Simulation summary

formula; symmetry; case; expt.; theory; remark; result
TaWSe4; P-6m2, #187; ε_biaxial = +0.5%, strain plane (0001); -; DFT-PBE; -; density of states within about 0.4 eV of the Fermi level 0.363 states/eV per atom
FeGa; Pm-3m, #221; (110) slab, 10.2 Å thick; -; DFT-r2SCAN; -; surface energy 0.77 J/m²
rhombohedral GeSe; -; 2D slab, layer count 2; GeSe (orthorhombic layered, Pnma): ionisation energy 5.48 eV (XPS); vdW-DF-C09; doubtful; ionization potential 5.53 eV
In4Sb3As; P-43m; Sn substituting for In, 1 in 16; -; PET-OMat-S (machine-learned potential); -; substitution energy 0.33 eV
La2ReO5; P4/n, #85; -; -; DFT-PBEsol; -; "lattice constant a 8.806 Å; lattice constant c 5.914 Å"
NaSrAs; P-62m; neutral As vacancy (next to 6 Na and 3 Sr), 27-atom cell, from the pure elements; -; MACE-MPA-0 (machine-learned potential); -; formation energy 3.23 eV
NaH; Fm-3m, #225; -; -; DFT-r2SCAN; -; calculated smallest direct gap 5.273 eV
Hf2NbN3; Immm, #71; V_{N} (q = 0) (site 2 of 2), 30 atoms per supercell, pure elements as reference; -; MACE-MPA-0 (machine-learned potential); -; formation energy 2.24 eV
hexagonal CrSi2; -; Nb_{Cr}, on 1 of 9 sublattice sites; undoped CrSi2 (C40, P6222): band gap 0.35 eV (single crystal); r²SCANh; doubtful: the k-mesh, or the interpolation on it, may be too coarse; "calculated widest gap near the Fermi level 0.550 eV; calculated gap between filled and empty levels 0.000 eV; net spin moment of the cell 0.250 μB; largest spin moment on one atom 0.155 μB"
GaAlB2N4; P3m1, #156; (11-20) slab, 5.8 Å thick; -; RPBE; doubtful: it includes the strain energy of another functional's geometry; surface energy -0.06 J/m²
In2GaSb3; P3m1, #156; V_{In} (q = 0) (site 2 of 2), 24-site supercell; -; DFT-PBEsol; -; density of states within about 0.4 eV of the Fermi level 0.348 states/eV per atom
RuNi2Si6; Immm; -; -; DFT-r2SCAN; -; density of states within about 0.2 eV of the Fermi level 0.237 states/eV per atom
SiGe3O8; C2, #5; -; -; DFT-PBE; -; "mean electronic relative permittivity 2.709; long-wavelength refractive index (mean over directions) 1.646"
MgZnO2; R-3m, #166; (10-10) slab, 3.5 Å thick; Mg0.5Zn0.5O (alloy): band gap 4.5 eV (film, metastable solid solution); HSE06@PBE; -; calculated band gap 2.96 eV
MoAl5; R-3c, #167; V_{Al} (q = 0) (next to 9 Al and 3 Mo), 48-site supercell; -; DFT-PBE; -; density of states within about 0.4 eV of the Fermi level 0.214 states/eV per atom
TiCd; P4/nmm; (100) surface, 10.0 Å film; -; PW91; -; work function 3.65 eV
SrGa2H2; P-3m1, #164; V_{Ga} (q = 0), 40-site supercell; -; DFT-PBEsol; -; density of states within about 0.4 eV of the Fermi level 0.101 states/eV per atom
Cd2V2O7; C2/m; -; -; DFT (LDA); -; bulk modulus 104 GPa
Zn6S2Se3Te; P3m1, #156; V_{S} (q = 0) (site 1 of 2), 36 atoms per supercell, pure elements as reference; -; DFT-PBE; doubtful: it includes the strain energy of another functional's geometry; formation energy 3.22 eV
In2SeS; Pm, #6; 2D slab, layer count 2; -; r²SCAN+rVV10; -; ionization potential 6.13 eV
Cd2ZnSTe2; P3m1, #156; (11-20) slab, 6.5 Å thick; -; DFT-PBE; -; electron affinity 3.60 eV
KAlF4; I-4m2, #119; (100) slab, 11.0 Å thick; -; PBE+D3(BJ); -; electron affinity 2.30 eV
K3NbSe4; R3c, #161; -; -; DFT-PBE; -; calculated band gap 1.74 eV
RuPdGe2; P21, #4; (100) slab, 14.7 Å thick; -; DFT-PBE; -; calculated band gap 0.00 eV
alpha-CsCl; Pm-3m; -; formation enthalpy -433 kJ/mol (298 K); DFT-PBEsol; -; formation energy -2.02 eV per atom
CdAs2O6; P-31m, #162; (11-20) slab, 9.8 Å thick; -; HSE06@PBE; -; calculated smallest direct gap 3.045 eV
AlN; -; V_{Al} (q = 0), 36-atom simulation cell, -1.5% equibiaxial strain parallel to (0001); -; DFT-PBE; doubtful; net spin moment of the cell 3.001 μB
NbAs2; C2/m, #12; (100) slab, 8.2 Å thick; -; DFT (LDA); -; work function 4.85 eV
Hf6ZrInN8; I4/mmm, #139; V_{Hf} (q = 0), 32-site supercell; -; DFT-r2SCAN; -; density of states within about 0.4 eV of the Fermi level 0.236 states/eV per atom
CsCl-type RuSi; -; (110) slab, 12.3 Å thick; -; DFT (LDA); -; "mean distance to the nearest neighbour 2.453 Å; distance between the film's outermost nuclei 10.31 Å; shortest distance between two atoms 2.398 Å"
In5P2As3; R3m, #160; -; -; PBE+D3(BJ); doubtful: it includes the strain energy of another functional's geometry; formation energy -0.19 eV per atom
W2S3Se; P2/m; sheet, 1 layer; -; PBE+D3(BJ); -; hole mass (harmonic mean over directions) 0.438 m_e